Computed values

| Compound | Space group | Case | Theory | Remark | Result | observed |
|---|---|---|---|---|---|---|
| silicon disulfide | Pna2_1, #33 | - | LDA | - | volume per atom 20.5 Å³ per atom | SiS2 (I-42d): volume 21.34 Å³/atom (diffraction) |
| LaBrI2 | P2_1/m, #11 | - | SCAN+rVV10 | - | E_form -2.17 eV atom⁻¹ | - |
| AlSiTe3 | C2/m, #12 | +1.5% (001) biaxial strain | LDA | - | volume per atom 28.7 Å³ per atom | - |
| AgBGeO4 | I-4, #82 | - | r²SCAN | without LO-TO splitting | highest optical phonon frequency at Γ 945 cm^-1 | - |
| Pb3GeSSe3 | Cm | - | PET-MAD-S 1.6 (machine-learned potential) | - | E_form -0.54 eV atom⁻¹ | - |
| MoNb2S6 | R-3, #148 | - | vdW-DF-cx | - | volume per atom 18.2 Å³ per atom | - |
| Cs2SrMnBr6 | P-3m1 | - | HSE06 | - | computed band gap Eg 4.50 eV | - |
| Mn4Fe2AlPb | I4/mmm, #139 | - | WC | doubtful: it includes the strain energy of another functional's geometry | excess enthalpy over a mechanical mixture of P4/mmm Mn2FePb and P4/mmm Mn2FeAl 62.69 meV/atom | - |
| RhAlCu4 | P4/mmm, #123 | - | PET-OMAD-S (machine-learned potential) | without LO-TO splitting | highest optical phonon frequency at Γ 308 cm^-1 | - |
| Rb2H2SSe | Pm, #6 | - | SevenNet-l3i5 (machine-learned potential) | - | E_form -0.72 eV atom⁻¹ | - |
| TiAg | P-6m2, #187 | 3/3 superlattice | EAM (force field) | - | volume per atom 17.6 Å³ per atom | TiAg (P4/mmm): volume 17.17 Å³/atom (diffraction) |
| K2HOCl | P2_1/m, #11 | ε_[001] = +1%, uniaxial | r²SCAN | - | lowest zone-centre optic mode frequency (negative when imaginary) 56.92 cm^-1; one-third of the trace of the high-frequency dielectric tensor 2.273; n_avg (long-wavelength limit, mean over directions) 1.508 | - |
| LaOsSi3 | I4mm, #107 | -3% (001) biaxial strain | PBEsol | - | electronic density of states near the Fermi level (within about 0.2 eV) 0.380 states/eV per atom; total energy per atom referenced to zero strain 23.43 meV/atom; direction-averaged in-plane stress σip (positive for tension) -7.359 GPa | - |
| Cd2HgSe3 | Cc, #9 | +1.5% (001) biaxial strain | Stillinger-Weber (force field) | - | total energy per atom referenced to zero strain 3.991 meV/atom; direction-averaged in-plane stress σip (positive for tension) 1.508 GPa | - |
| Ba3Ca | P-6m2, #187 | - | r²SCAN | - | ρ0λ along c 31.58 10⁻¹⁶ Ω m² | - |
| pyrite-type lead dioxide | Pa-3, #205 | - | HSE06 | - | computed band gap Eg 0.00 eV | PbO2 (β, P42/mnm): optical gap 1.7 eV |